Computed values

PtNi5 (P2/m) by MACE-MPA-0 (machine-learned potential) -> polycrystalline shear modulus in the Voigt-Reuss-Hill approximation 92.99 GPa, Young's modulus (Voigt–Reuss–Hill average) 244.3 GPa
tetragonal HfZr2Ti2N5 (I4/mmm, no. 139), +2.4% (110) biaxial strain by DFT (PBE) -> lattice parameter a 3.181 Å, lattice constant c 22.94 Å, ρ_calc 7.541 g/cm³, nearest-neighbor distance averaged over all atoms 2.213 Å, minimum first-shell coordination distance d_min of Ti 2.212 Å, largest Ti–ligand distance in the first coordination shell 2.289 Å
orthorhombic NbTa3Si4 (Pmm2, no. 25) by DFT-LDA -> E_form -0.36 eV/atom
orthorhombic Ge3SO6 (Cmcm, no. 63), at p = 2 GPa by DFT-LDA -> CBM effective mass 0.59 m_e
monoclinic W2Se3S (Cm, no. 8), -1.5% (100) biaxial strain by GFN1-xTB (tight binding) -> mean atomic volume 17.8 Å3/atom
anti-NiAs-type niobium mononitride by DFT (PBEsol) -> mean density of states in a window of roughly ±0.2 eV centred on E_F 0.202 states/eV per atom, Fermi velocity averaged over the Fermi surface 4.742 10⁵ m/s
ScGe2SbSe5 (P3m1), -1.5% uniaxial strain along [1-100] by GLLB-SC -> theoretical direct gap E_g,dir 1.016 eV
monoclinic SiGe (Cm, no. 8), uniaxial strain ε = +2.4% along [010] by HSE06@PBE -> theoretical band gap 0.83 eV [measured: Si0.5Ge0.5 (alloy, amorphous): optical gap 1.45 eV (film, hydrogenated a-Si,Ge:H, about 50 at.% Ge, glow discharge, Tauc plot)]
orthorhombic ZrSi3C4 (Pmm2, no. 25) by MS2 (remark: doubtful: it includes the strain energy of another functional's geometry) -> E_form 0.63 eV/atom
Al (Im-3m) by DFT (PBEsol) -> mean density of states in a window of roughly ±0.2 eV centred on E_F 0.427 states/eV per atom, energy relative to hcp 65.86 meV atom⁻¹
YScN2 (P3m1), +1% uniaxial strain along [0001] by DFT (PBE) -> lattice parameter a 3.329 Å, lattice constant c 16.48 Å, ρ_calc 5.098 g/cm³, nearest-neighbor distance averaged over all atoms 2.347 Å, minimum first-shell coordination distance d_min of N 2.315 Å, largest N–ligand distance in the first coordination shell 2.411 Å
orthorhombic Ge2SeS (Pmc21, no. 26), +2.4% (001) biaxial strain by rev-vdW-DF2 -> theoretical band gap 1.17 eV [measured: unstrained Ge2SeS (alloy, Pnma): band gap 1.38 eV (polarised absorption and photoreflectance)]
cubic Si5Ge3 (P-43m, no. 215), uniaxial strain ε = -2.25% along [110] by DFT (r2SCAN) -> elastic strain energy 5.570 meV atom⁻¹, uniaxial stress σ (positive in tension) -3.812 GPa
zinc-blende aluminium phosphide (F-43m, no. 216) by GW (G0W0 from PBEsol) -> theoretical direct gap E_g,dir 4.112 eV [measured: smallest direct gap 3.62 eV (zincblende, 300 K, excitonic gap, photoluminescence)]
orthorhombic PtPdGeSi (Pmc21, no. 26) by revPBE -> mean density of states in a window of roughly ±0.2 eV centred on E_F 0.247 states/eV per atom
rhombohedral MoRe (R-3m, no. 166), constrained to the MoMn lattice by DFT (PBE) -> nearest-neighbor distance averaged over all atoms 2.647 Å, mean distance between the rhenium site and the 12 closest atoms 2.710 Å
HfMoCo2Si2 (Pmc21), +1.5% biaxial strain in the (001) plane by DFT (PBE) -> largest Si–ligand distance in the first coordination shell 2.736 Å, ε_⊥ (normal to the (001) plane) -1.206 %
rhombohedral MoCoNiSi3 (R3m, no. 160), +1.6% (0001) biaxial strain by DFT (r2SCAN) -> mean density of states in a window of roughly ±0.2 eV centred on E_F 0.752 states/eV per atom
Sr3Ru2O7 (I4/mmm), -1% uniaxial strain along [100] by DFT (PBE) -> theoretical band gap 0.00 eV
trigonal LaYTe3 (P3m1, no. 156) by HSE06@PBE -> theoretical direct gap E_g,dir 1.673 eV
monoclinic B6N5P (Cm, no. 8) by DFT (PBE) -> lattice parameter a 10.02 Å, cell length b 2.664 Å, lattice constant c 6.442 Å, ρ_calc 3.334 g/cm³, nearest-neighbor distance averaged over all atoms 1.604 Å, angle β between the conventional lattice vectors a and c 106.2 degrees
Mo2VS4Se2, atomically thin sheet by DFT (r2SCAN) (remark: doubtful: it includes the strain energy of another functional's geometry) -> E_form -0.88 eV/atom
tetragonal La2FeAlO6 (P4/mmm, no. 123) by DFT (r2SCAN) (remark: doubtful) -> highest spin magnetic moment among all atomic sites 2.335 μ_B
monoclinic GeSn2N4 (P21/m, no. 11), strained +5.4% in shear between [100] and [010] by r2SCAN+D3(BJ) -> CBM effective mass 0.15 m_e
cadmium(II) bromide, atomically thin sheet, constrained to the CdCl2 lattice by HSE06@PBE -> VBM depth below vacuum 7.76 eV
cubic Ag2CoAl (Fm-3m, no. 225) by DFT-LDA -> magnetization M 0.13 Bohr magnetons per atom
wurtzite gallium(III) phosphide (P63mc, no. 186) by GW (G0W0 from LDA) -> theoretical direct gap E_g,dir 2.095 eV [measured: GaP (P63mc): band gap 2.19 eV (nanostructure, film, 10 K, photoluminescence excitation)]
rhombohedral Au6GaAlF12 (R-3m, no. 166) by MACE-MPA-0 (machine-learned potential) -> mean atomic volume 15.3 Å3/atom
triclinic Rb4SnO4 (P-1, no. 2), +3% [100] uniaxial strain, lateral dimensions fixed by WC -> theoretical direct gap E_g,dir 2.275 eV
CaMn2As2 (P-3m1), +1% biaxial strain in the (0001) plane by rSCAN -> highest spin magnetic moment among all atomic sites 4.055 μ_B
hexagonal CdSnO2 (P-6m2, no. 187) by r2SCAN+rVV10 -> ρ_calc 6.521 g/cm³, nearest-neighbor distance averaged over all atoms 2.103 Å, lattice parameter a 3.657 Å, lattice constant c 11.57 Å, mean distance between the O site and its first-shell neighbors 2.258 Å
monoclinic HfPtS4 (P2/m, no. 10), -0.75% (100) biaxial strain by r2SCAN+D3(BJ) -> theoretical direct gap E_g,dir 1.187 eV